Calculated properties

Tellurium on the iodine site in γ-Ag3IS (1 in 9) was studied in r2SCAN+D3(BJ)-ATM, where its calculated widest gap near the Fermi level equals 0.757 eV and its calculated gap between filled and empty levels equals 0.000 eV. In the lab, undoped Ag3IS (β, Pm-3m) shows an optical gap of 1.11 eV (298 K, annealed, photoacoustic spectroscopy). Within HLE16, sodium on the potassium site in K2Te3 [Pnma, No. 62] (1 in 24) is found to have a calculated widest gap near the Fermi level of 0.896 eV and a calculated gap between filled and empty levels of 0.896 eV. Within hybrid DFT (HSE06), ordered CdSiP0.5As1.5 [C2, No. 5] is found to have a calculated widest gap near the Fermi level of 1.755 eV and a calculated gap between filled and empty levels of 1.755 eV. Rhodium on the tantalum site in ferroelectric LiO3Ta (1 in 8) was studied in TASK, where its calculated widest gap near the Fermi level equals 1.502 eV and its calculated gap between filled and empty levels equals 0.000 eV. Measurements on undoped LiO3Ta (R3c) find a band gap of 4.7 eV. Within r2SCAN+rVV10, mercury on the bismuth site in Bi2GeTe4 [R-3m, No. 166] (7.14% Hg) is found to have a calculated widest gap near the Fermi level of 0.944 eV and a calculated gap between filled and empty levels of 0.000 eV. In the lab, undoped Bi2GeTe4 (R-3m) shows a band gap of 0.18 eV. Br substituting for Se in Cd6S5Se [P2/m] (1 in 4) was studied in hybrid DFT (HSE06), where its calculated widest gap near the Fermi level equals 0.970 eV and its calculated gap between filled and empty levels equals 0.000 eV. Within hybrid DFT (HSE06), Sb substituting for Cd in CdCN2 [R-3m] (1 in 8) is found to have a calculated widest gap near the Fermi level of 2.449 eV and a calculated gap between filled and empty levels of 0.000 eV. Within hybrid DFT (HSE06), a neutral Si-on-Ge antisite in In2GeSiO7 [Cm] (44-atom cell) is found to have a calculated widest gap near the Fermi level of 4.327 eV and a calculated gap between filled and empty levels of 4.327 eV. A neutral Sr vacancy in NaSr3TaO6 [R-3c] (44-atom cell) was studied in DSH, where its calculated widest gap near the Fermi level equals 3.231 eV, its calculated gap between filled and empty levels equals 3.225 eV, its net spin moment of the cell equals 2 μB and its largest spin moment on one atom equals 0.810 μB. A neutral arsenic vacancy in As2MgO6 [P-31m, No. 162] (27-atom cell) was studied in HSEsol, where its calculated widest gap near the Fermi level equals 2.233 eV, its calculated gap between filled and empty levels equals 1.425 eV, its net spin moment of the cell equals 5 μB and its largest spin moment on one atom equals 0.650 μB. Vanadium on the platinum site in PtS8SnZr2 [P-3m1, No. 164] (1 in 4) was studied in hybrid DFT (HSE06), where its calculated widest gap near the Fermi level equals 0.538 eV, its net spin moment of the cell equals 1 μB and its largest spin moment on one atom equals 1.395 μB. Within r2SCAN+rVV10, a neutral indium-on-potassium antisite (site 1 of 2) in BiCl6InK2 [R3, No. 146] (30-atom cell) is found to have a calculated widest gap near the Fermi level of 2.591 eV and a calculated gap between filled and empty levels of 2.591 eV. A neutral strontium interstitial in Se3Sn2Sr [P-3m1, No. 164] (24-atom cell) was studied in r2SCANh, where its calculated widest gap near the Fermi level equals 1.084 eV and its calculated gap between filled and empty levels equals 1.084 eV. Within revTPSS, silicon on the gallium site (site 1 of 2) in Cs3GaP2 [P2_1/c, No. 14] (1 in 8) is found to have a calculated widest gap near the Fermi level of 0.742 eV and a calculated gap between filled and empty levels of 0.339 eV. Within DFT (PBEsol), Cd4GaP7 [P1, No. 1] (close pair) is found to have a calculated widest gap near the Fermi level of 0.296 eV and a calculated gap between filled and empty levels of 0.296 eV. Within DFT (r2SCAN), a neutral arsenic vacancy (site 1 of 2) in ordered In0.5Al0.5P0.25As0.75 [Amm2, No. 38] (32-atom cell) is found to have a calculated widest gap near the Fermi level of 0.816 eV and a calculated gap between filled and empty levels of 0.000 eV. Within DFT (r2SCAN), a neutral In-on-Al antisite (site 2 of 5) in In2Al5AsSb6 [Imm2] (28-atom cell) is found to have a calculated widest gap near the Fermi level of 1.030 eV and a calculated gap between filled and empty levels of 1.030 eV. Within PBEsol+D3, silver on the lead site in alpha-OPb (25% Ag) is found to have a calculated widest gap near the Fermi level of 0.516 eV and a calculated gap between filled and empty levels of 0.000 eV. In the lab, undoped OPb (tetragonal, P4/nmm) shows a band gap of 1.9 eV (indirect). IrNiO6Ra2 [Fm-3m, No. 225] was studied in hybrid DFT (HSE06) (remark: doubtful), where its calculated widest gap near the Fermi level equals 1.216 eV, its calculated gap between filled and empty levels equals 1.216 eV and its largest spin moment on one atom equals 1.771 μB. Within hybrid DFT (HSE06), Se substituting for Al in AgAlO2 [Pna21] (1 in 8) is found to have a calculated widest gap near the Fermi level of 2.029 eV and a calculated gap between filled and empty levels of 0.000 eV. As measured, undoped AgAlO2 (Pna21) has a band gap of 2.83 eV. Within hybrid DFT (HSE06), platinum on the aluminum site in corundum (Al2O3) (1 in 16) is found to have a calculated widest gap near the Fermi level of 2.535 eV, a calculated gap between filled and empty levels of 1.661 eV, a net spin moment of the cell of 1 μB and a largest spin moment on one atom of 0.599 μB. In the lab, undoped Al2O3 (hR10, R-3c) shows a band gap of 8.7 eV (ceramic, >99% purity). A neutral Hg vacancy (site 3 of 4) in CdHg4Zn3S8 [P3m1] (48-atom cell) was studied in DFT (r2SCAN) (remark: doubtful: the moment doesn't fit the electron count, so bands are partly filled on this k-mesh), where its calculated widest gap near the Fermi level equals 0.353 eV and its calculated gap between filled and empty levels equals 0.000 eV. delafossite CuInO2 [R-3m, No. 166] was studied in DD-r2SCANH, where its calculated widest gap near the Fermi level equals 2.339 eV and its calculated gap between filled and empty levels equals 2.339 eV. Within HSE12s, S substituting for Br in KHBr2 [I4/mcm] (1 in 16) is found to have a calculated widest gap near the Fermi level of 3.547 eV, a calculated gap between filled and empty levels of 1.549 eV, a net spin moment of the cell of 1 μB and a largest spin moment on one atom of 0.175 μB.